Calculated properties

Sc5RhAu4 (P4/mmm)
functional: r2SCAN
free-carrier plasma energy without interband screening: 5.43 eV
lowest unscreened intraband plasma energy over electric-field directions: 4.75 eV
lowest plasmon excitation energy: 12.00 eV
localized surface plasmon resonance quality factor −ε_1/ε_2 at 633 nm: 0.60
α_s (opaque sample): 40 %
T_lum (film thickness 10 nm): 59 %

Cu6TiGeSe8 (F-43m)
functional: r2SCAN
Re ε_r at 633 nm wavelength: 7.5
Im(ε) at 633 nm: 5.5

CsMnN2 (Cmce)
functional: r2SCAN
V/N: 19 Å³/atom

barentsite (Na7Al(CO3)2(HCO3)2F4)
functional: r2SCAN
Al 3p PDOS per atom integrated over occupied states: 0.6
normalized first moment of the occupied Al 3p projected density of states about the VBM: -5.41 eV
H 1s PDOS per atom integrated over occupied states: 0.4
normalized first moment of the occupied H 1s projected density of states about the VBM: -8.06 eV
C 2p PDOS per atom integrated over occupied states: 1.4
normalized first moment of the occupied C 2p projected density of states about the VBM: -5.80 eV

Cu2MnTe2 (copper manganese telluride) (No. 216)
functional: r2SCAN
NN Cu–Te separation: 2.56 Å
NN Cu–Mn separation: 2.62 Å

TaMo4 (I4/mmm)
functional: r2SCAN
ε_2^inter(0.5 eV): 51
ε_2^inter(0.75 eV): 79
ε_2^inter(1 eV): 36
ε_2^inter(1.25 eV): 34
ε_2^inter(1.5 eV): 36
ε_2^inter(2 eV): 30

Ra3SrCa2Mo2O12 (No. 115)
functional: r2SCAN+SOC
valence-band spin splitting: 0.00 meV
conduction-band spin splitting Δ_c: 0.00 meV

Tl2NpI2Br4 (No. 12)
functional: r2SCAN+rVV10
electron effective mass at 2° from the normal to the bc plane: 8.7 m_e
electron effective mass along a direction 2° from [001]: 17 m_e
electron effective mass along b: 18 m_e

YMg (Cmmm)
functional: r2SCAN
V/N: 28 Å³/atom
measured: YMg (Pm-3m): volume 27.65 Å³/atom (diffraction)

praseodymium chromite (No. 62)
functional: r2SCAN+U
electron DOS mass m_de: 2.7 m_e
effective density of states in the conduction band at 300 K: 1.1e+20 cm⁻³
energy distance to the next-lowest conduction band with the same spin orientation: 0.00 eV
hole effective mass m_p*: 4.3 m_e
hole DOS mass m_dh: 7.6 m_e
N_v at 300 K: 5.3e+20 cm⁻³

La2RhAgZn4 intermetallic (No. 38)
functional: r2SCAN
free-carrier plasma frequency: 3.58 eV
r.m.s. Fermi speed: 4.45 ×10⁵ m/s
ρλ: 18.0 ×10⁻¹⁶ Ω m²
ħω_p,min: 3.04 eV
maximum plasma frequency: 4.31 eV
resistivity × MFP along the best axis: 13.2 ×10⁻¹⁶ Ω m²

NaPaOSe2 (No. 63)
functional: r2SCAN
V/N: 23 Å³/atom

SrRh2Ga2 (P4/nmm)
functional: r2SCAN
Rh 4d PDOS per atom integrated over occupied states: 8.6
occupied Rh 4d band centre relative to E_F: -2.25 eV
Ga 4s PDOS per atom integrated over occupied states: 1.3
occupied Ga 4s band centre relative to E_F: -6.66 eV
Ga 4p PDOS per atom integrated over occupied states: 2.1
occupied Ga 4p band centre relative to E_F: -2.84 eV

Hf3ZrPd2 intermetallic (No. 99)
functional: r2SCAN
K_0: 140 GPa

Cu2GeO3 (No. 9)
functional: r2SCAN shifted to the HSE06 gap
refractive index at 589 nm nearly normal to the ab plane: 2.22
refractive index along the b axis at 589 nm: 2.36
index of refraction at 8° to the a-axis for a wavelength of 589 nm: 2.41

ZrPd6Al5 intermetallic (No. 65)
functional: r2SCAN
spectral width of the indefinite-permittivity range: 0.00 eV
average imaginary part of the interband relative permittivity (800–2500 nm): 33